First-principles data

Ga₄ScAl₃O₁₂ (P1, triclinic)
functional: MACE-MPA-0 (machine-learned potential)
polycrystalline shear modulus in the Voigt-Reuss-Hill approximation: 77.57 GPa
E_VRH: 200.3 GPa
highest zone-center phonon frequency of the computed cell: 733.6 cm⁻¹
formation energy referenced to the Cm phases of GaAlO₃ and GaScO₃: -7.824 meV/atom
ν (Hill average): 0.291
longitudinal wave velocity of the polycrystalline aggregate: 7.559 km/s

diamond cubic Si, (111) face, 6.3-Å-thick slab passivated with hydrogen
functional: HSE06@PBE
CBM depth below vacuum: 3.20 eV

Zn2Al3 (Immm), (010) surface, 7.1 Å film
functional: PBE+D3
work function Φ: 3.93 eV

ZrGe₂SiO₈ (Cmmm, orthorhombic), (100) face, 9.3-Å-thick slab
functional: SevenNet-l3i5 (machine-learned potential)
E_surf: 0.82 J/m²

Ge₃As₄ (P31c, trigonal), C_As defect (site 2 of 4), 1-in-16 replacement
functional: PBEsol
ΔE_sub: 2.22 eV

hexagonal WSi₂ (P6₂22, hexagonal), (0001) face, 4.4-Å-thick slab
functional: PBE
remark: doubtful: it includes the strain energy of another functional's geometry
E_surf: 2.09 J/m²

ZrCo₆Si₄Ge₂ (P3m1, trigonal)
functional: RPBE
remark: doubtful: it includes the strain energy of another functional's geometry
formation energy referenced to the P6/mmm phases of ZrCo₆Ge₆ and ZrCo₆Si₆: -3.239 meV/atom

Mg₂Zn (I4/mmm, tetragonal), (101) face, 6.2-Å-thick slab
functional: PBE
E_surf: 0.80 J/m²

MoP₂ (C2/m, monoclinic), (100) face, 11.1-Å-thick slab
functional: LDA
D(E) averaged from about 0.2 eV below to about 0.2 eV above EF: 0.388 states/eV per atom

InAl₅N₆ (P3m1, trigonal), Mg_Al defect (site 3 of 5), 1-in-20 replacement
functional: PBEsol
remark: doubtful
ΔE_sub: 3.08 eV

TiNbAl6 (C2/m)
functional: rVV10
D(E) averaged from about 0.4 eV below to about 0.4 eV above EF: 0.314 states/eV per atom

SrSnS₃ (Pnma, orthorhombic), V_S× defect (next to 2 Sn), 40-atom cell, chemical potentials of the pure elements
functional: r2SCAN+D3(BJ)-ATM
remark: doubtful: it includes the strain energy of another functional's geometry
energy of formation: 2.08 eV

rhombohedral MoS₂, freestanding sheet, 2-layer slab
functional: r2SCAN+rVV10
remark: doubtful
E_vac − E_VBM: 5.62 eV
observed: MoS2 (2H monolayer, P63/mmc): ionisation energy = 6.02 eV (monolayer, UPS)

tetragonal AgI (P4/nmm), sheet, 1 layer
functional: PBE+D3
CBM depth below vacuum: 3.48 eV

HfTiS₂Se₂ (P3m1, trigonal), Te_S defect (next to 3 Hf), 1-in-8 replacement
functional: HSE06
calculated largest gap near EF: 0.625 eV
calculated energy of the lowest unoccupied state relative to the highest occupied state: 0.625 eV

Au5Sn (R32), Zn substituting for Sn, 1 in 4
functional: LDA
length of lattice vector a: 4.988 angstrom
unit cell dimension c: 14.36 angstrom
doped-site bond distance d_avg, averaged over the 12 nearest neighbours: 2.843 angstrom
volume change per atom: -1.707 %

SiGe (Iba2, orthorhombic)
functional: PET-OMat-S (machine-learned potential)
average volume per atom: 20.0 Å³ per atom

SbInSeTe₂, Te_Se× defect in a sheet, 35-atom cell, chemical potentials of the pure elements
functional: LDA
remark: doubtful: it includes the strain energy of another functional's geometry
energy of formation: 0.41 eV

delta-WN, (112̄0) face, 7.1-Å-thick slab
functional: r²SCAN
E_surf: 1.94 J/m²

zinc-blende GaSb (F-43m)
functional: PBEsol
longitudinal wave velocity of the polycrystalline aggregate: 3.949 km/s
speed of sound (shear waves, polycrystal): 2.224 km/s
Debye temperature from elastic constants: 238.8 K
observed: longitudinal speed of sound = 4.26 km/s (298 K), transverse speed of sound = 2.52 km/s, Debye temperature = 267 K

NbV3O10 (Pm)
functional: PBEsol
remark: doubtful: it relaxed to a cell whose proportions differ from the given one's by over 8%
average volume per atom: 14.6 Å³ per atom

AuAgZn2 (Fm-3m), (110) surface, 4.4 Å film
functional: r2SCAN+rVV10
D(E) averaged from about 0.2 eV below to about 0.2 eV above EF: 0.527 states/eV per atom

In₄AlP₅ (R3m, rhombohedral), (112̄0) face, 4.1-Å-thick slab
functional: PBEsol
E_surf: 0.59 J/m²

Li₂TiO₃ (Immm, orthorhombic), (010) face, 5.9-Å-thick slab
functional: PBEsol+U
remark: doubtful: it includes the strain energy of another functional's geometry
E_surf: 1.03 J/m²